Formula	Space group	System	Functional	Calculated smallest direct gap [eV]	observed
Li2TaNbO6	R3, no. 146	-1.5% equibiaxial strain in (0001)	HSE06@PBE	6.024	-
AlP	F-43m, no. 216	same cell size and shape as AlAs	GW (G0W0@PBE)	3.237	unstrained AlP (zincblende, F-43m): smallest direct gap 3.63 eV (at zone centre, extrapolated to 0 K)
Ga3AlN4	P-43m, no. 215	+1.6% equibiaxial strain in (001)	HSE06@PBE	3.434	Ga3AlN4 (alloy, P63mc): band gap 3.95 eV (film, 106 nm, 300 K, spectroscopic ellipsometry)
Pb2ZrGeN4	Cm	at 10 GPa	revPBE	2.058	-
Cs2S3	Cmc2_1, no. 36	same cell size and shape as Cs2Se3	HSE06@PBE	2.484	-
B3 LiCl	-	-	rev-vdW-DF2	5.833	LiCl (NaCl structure, Fm-3m): band gap 9.4 eV
Sc2GaAl3N6	Cm, no. 8	ε = +2% along [001], all other strain components zero	DFT (LDA)	3.060	-
2H-WSe2	P63/mmc	+0.75% biaxial strain in the (0001) plane	DFT (PBE)	1.433	unstrained WSe2 (P63/mmc): smallest direct gap 1.62 eV (spectroscopic ellipsometry)
monoclinic NaOH	-	-	GW (G0W0@PBE)	5.934	-
SnGe3Te4	C2/m, no. 12	-	DFT (r2SCAN)	0.222	-
ScGa2AlN4	P4mm	-	DFT (PBE)	0.889	-
rock-salt MgO	-	ε = +3% along [111], all other strain components zero	GW (G0W0@PBE)	6.404	unstrained MgO (cubic, Fm-3m): band gap 7.5 eV
GaP	R-3m, no. 166	-	PBE0@PBE	2.560	GaP (zincblende, F-43m): smallest direct gap 2.78 eV (300 K)
BaCaZrTiO6	F-43m, no. 216	same cell size and shape as BaPbZrTiO6	hybrid DFT (HSE06)	3.855	-
HfSiO4	Cmmm, no. 65	under an applied pressure of 6 GPa	DFT (PBE)	1.827	-
MgCd2HgTe4	Cm	-	HSE06@PBE	1.462	-